Compound; Space group; System; Theory; Volume [A^3/atom]; experiment
V2TaNbO8; Imm2; -; PET-OMat-S (machine-learned potential); 12; -
SiGe; #187; -; r²SCAN; 21; -
GeVCSn; #156; -; PBEsol; 18; -
Sn2Si3C4Ge; #160; -0.5% equibiaxial strain in (0001); MACE-MPA-0 (machine-learned potential); 15; -
YScAlN3; #156; +2.4% [1-100] uniaxial strain; LDA; 11; -
PdCo3Si4; Pm; -; PBE; 13; -
LiAg3Cl4; #12; -1.5% equibiaxial strain in (001); PBE; 21; -
IrCo7; #69; -; vdW-DF-cx; 11; -
SnGe; #13; -; PET-OMAD-S (machine-learned potential); 23; -
Ta2NbMoC4; #12; +0.75% equibiaxial strain in (100); MACE-MPA-0 (machine-learned potential); 11; -
Mg8S7Se; #156; +1% [0001] uniaxial strain; PET-OMat-S (machine-learned potential); 24; -
W4SeTe7; #156; -3% [1-100] uniaxial strain; rev-vdW-DF2; 24; -
beta-quartz GeO2; #180; -; SevenNet-l3i5 (machine-learned potential); 17; GeO2 (P42/mnm): volume = 9.23 Å³/atom (diffraction)
TiAgAl2; #225; -; PBE; 16; -
PtS2; #186; -; rev-vdW-DF2; 19; PtS2 (P-3m1): volume = 18.26 Å³/atom (diffraction)
rock-salt SnSe; -; -; PBEsol; 26; volume = 27.27 Å³/atom (diffraction)